Simulation summary

Sn2CaO5 [Cmcm]; HSE; computed minimum direct band gap 3.36 eV; calculated density 5.23 g/cc; formation energy ΔEcp relative to the most competing phases 80 meV/atom
magnesium phosphide (Mg3P2) [P-3m1]; HSE; computed minimum direct band gap 2.60 eV; calculated density 2.31 g/cc; formation energy ΔEcp relative to the most competing phases 32 meV/atom; vs observed: Mg3P2 (Ia-3): band gap = 1.6 eV (approximate value), density = 2.02 g/cm³
InPt2Hf2As [I-42d]; HSE; computed minimum direct band gap 1.26 eV
SnGa2BeO6 [Pnma]; HSE; computed minimum direct band gap 4.38 eV; calculated density 6.12 g/cc; formation energy ΔEcp relative to the most competing phases 9 meV/atom
TlNbO2Cl2 [Amm2]; HSE; computed minimum direct band gap 3.48 eV
Ag2GeS3 [Cmc2_1]; HSE; computed minimum direct band gap 1.80 eV; vs observed: smallest direct gap = 2.13 eV (powder, UV-vis diffuse reflectance)
chalcopyrite zinc silicon nitride; HSE; computed minimum direct band gap 4.77 eV
Al3In2As5 [C2]; r²SCANh; computed minimum direct band gap 2.05 eV; computed band gap in the presence of spin-orbit coupling 1.95 eV; calculated density 4.60 g/cc; formation energy ΔEcp relative to the most competing phases 4 meV/atom
Ir2CaP2 [P3_221]; HSE; computed minimum direct band gap 0.72 eV
c-Zr3N4 [I-43d]; HSE; computed minimum direct band gap 1.56 eV; computed band gap in the presence of spin-orbit coupling 1.52 eV; calculated density 7.16 g/cc; formation energy ΔEcp relative to the most competing phases 58 meV/atom; vs observed: band gap = 1.6 eV (cubic Th3P4 type, direct; spectroscopy combined with theory, soft X-ray spectroscopy), band gap = 1.6 eV (cubic (c-Zr3N4)), density = 7.15 g/cm³ (cubic (c-Zr3N4))
CdSb-type zinc monoarsenide; HSE; computed minimum direct band gap 1.37 eV
ScSbTe3 [R3m]; HSE; computed minimum direct band gap 1.13 eV
CaGa2Ge2As2 [R-3m]; HSE; computed minimum direct band gap 0.59 eV
NpNaSbO6 [P312]; r²SCAN; computed minimum direct band gap 1.73 eV
Au2PdSiSe4 [Ibam]; HSE; computed minimum direct band gap 1.42 eV
Y3TbO6 [Ia-3]; HSE (remark: 4f levels left out); computed minimum direct band gap 5.64 eV; computed band gap in the presence of spin-orbit coupling 5.60 eV
Ba2CdAs2 [Pm]; HSE; computed minimum direct band gap 0.71 eV
α-cristobalite silicon dioxide; HSE; computed minimum direct band gap 7.40 eV; calculated density 2.20 g/cc; formation energy ΔEcp relative to the most competing phases -374 meV/atom; vs observed: density = 2.26 g/cm³ (cristobalite, X-ray density, phase in fly ash sintered at 1200 C, X-ray diffraction); SiO2 (P42/mnm): optical gap = 8.75 eV (single crystal, 290 K, optical absorption threshold)
Cd2SbAs [P212121]; HSE; computed minimum direct band gap 0.65 eV
CdZn3C4N8 [C2]; HSE; computed minimum direct band gap 4.80 eV
GeO(SeO3) [Pnma]; HSE; computed minimum direct band gap 4.95 eV
SnPt2O6 [Pm]; HSE; computed minimum direct band gap 2.99 eV; calculated density 8.79 g/cc; formation energy ΔEcp relative to the most competing phases 40 meV/atom
AlTaN2 [P63/mmc]; HSE; computed minimum direct band gap 2.20 eV
ZnBe4Te5 [I-4m2]; HSE; computed minimum direct band gap 2.60 eV; computed band gap in the presence of spin-orbit coupling 2.30 eV; calculated density 5.20 g/cc; formation energy ΔEcp relative to the most competing phases 16 meV/atom